Simulation summary

Mg3Al2N4 [C2/c] by GGA-PBE => theoretical smallest direct gap 2.684 eV
AgZnF3 [Cmcm], at 16 GPa by RPBE+U => theoretical smallest direct gap 1.758 eV
WMoTe4, sheet, +1.5% uniaxial strain in its plane, at right angles to a shortest lattice vector by HSE06@PBE => theoretical smallest direct gap 1.620 eV
K5CuSb2 [R-3m], +1.2% (0001) biaxial strain by DFT-LDA => theoretical smallest direct gap 1.054 eV
cesium lead trifluoride (CsPbF3) [Amm2] by HSE06@PBE => theoretical smallest direct gap 4.194 eV
ordered In0.25Ga0.5Al0.25P [Cm], +2% (010) biaxial strain by GLLB-SC => theoretical smallest direct gap 2.064 eV
ordered Sn0.5Ge0.5S0.25Se0.75, nanosheet by LDA (VWN) => theoretical smallest direct gap 0.993 eV
AgMg2GaSe4 [Pmn21], +3.6% biaxial (010) strain at constant perpendicular cell length by r²SCAN => theoretical smallest direct gap 1.753 eV
MgSn2O3, sheet, +4% uniaxial strain along a shortest lattice vector by DFT-LDA => theoretical smallest direct gap 2.387 eV
ordered In0.75Ga0.25Se0.75S0.25 [P3m1] by GW (G0W0@PBEsol) => theoretical smallest direct gap 0.963 eV
β-silicon nitride by HSE06@PBE => theoretical smallest direct gap 5.960 eV; vs measured: Si3N4 (γ, spinel, Fd-3m): band gap = 5.05 eV
Ga3AlN4 [Cm] by HSE06@PBE => theoretical smallest direct gap 3.939 eV; vs measured: Ga3AlN4 (alloy, P63mc): band gap = 3.95 eV (film, 106 nm, 300 K, spectroscopic ellipsometry)
scandium niobate (ScNbO4) [P-4m2], under an applied pressure of 3 GPa by GW (G0W0@PBE) => theoretical smallest direct gap 3.254 eV; vs measured: ScNbO4 (monoclinic wolframite-type, P2/c) at ambient pressure: band gap = 4.8 eV (powder, UV-vis diffuse reflectance)
In5Cl9 [R-3c], at 1.5 GPa by GGA-PBEsol => theoretical smallest direct gap 2.507 eV
rutile stannic oxide [P42/mnm], +3.6% shear, axes [001] and [100] by GW (G0W0@PBE) => theoretical smallest direct gap 2.262 eV; vs measured: unstrained SnO2 (rutile, P42/mnm): band gap = 3.8 eV (powder, UV-vis-NIR diffuse reflectance)
magnesium phosphide (Mg3P2) [Pn-3m], using the Mg3As2 cell parameters by DFT-LDA => theoretical smallest direct gap 0.882 eV; vs measured: unstrained Mg3P2 (Ia-3): band gap = 1.6 eV (approximate value)
Cs2SnBr4Cl2 [I4/mmm] by GW (G0W0@PBE) => theoretical smallest direct gap 3.600 eV
HfS2 [Fd-3m], +2% biaxial strain in the (111) plane by GGA-PBE => theoretical smallest direct gap 0.650 eV
berlinite aluminium phosphate [P3221], under an applied pressure of 15 GPa by HSE => theoretical smallest direct gap 8.207 eV
disodium oxide (Na2O) [Pn-3m], using the Ag2O cell parameters by HSE => theoretical smallest direct gap 2.050 eV
GeWO5 [I4mm] by HSE06@PBE => theoretical smallest direct gap 4.018 eV
tin carbide (SnC) [P3m1] by HSE06@PBE => theoretical smallest direct gap 1.410 eV
gold monochloride (AuCl) [P42/ncm] by PBE0 => theoretical smallest direct gap 3.504 eV
ordered Mg0.75Zn0.25O [Pm-3m], uniaxial [110] strain of +1% by HSE06@PBE => theoretical smallest direct gap 4.766 eV
KLaHf2O6 [Fm-3m], under an applied pressure of 3 GPa by HSE06@PBE => theoretical smallest direct gap 4.966 eV
Sn2SSe3 [C2] by PW91 => theoretical smallest direct gap 1.201 eV
4H-zinc(II) selenide, +3.6% (0001) biaxial strain by GLLB-SC => theoretical smallest direct gap 1.943 eV; vs measured: unstrained ZnSe (F-43m): band gap = 2.58 eV (298 K)
Li6S2HI [C2], -3% biaxial strain in the (001) plane by HSE06@PBE => theoretical smallest direct gap 4.796 eV
wurtzite gallium(III) arsenide [P63mc], -1.2% (0001) biaxial strain by PBEsol0 => theoretical smallest direct gap 1.767 eV; vs measured: unstrained GaAs (ZnS type, F-43m): band gap = 1.35 eV (298 K)
ZrCoBi [F-43m], -1% uniaxial strain along [001] by GW (G0W0@PBEsol) => theoretical smallest direct gap 1.822 eV
TlReS4 [I41/amd], at 2 GPa by HSE06@PBE => theoretical smallest direct gap 1.583 eV
Lu4Ti3O12 [R-3], -3% (0001) biaxial strain by PBE0 => theoretical smallest direct gap 5.550 eV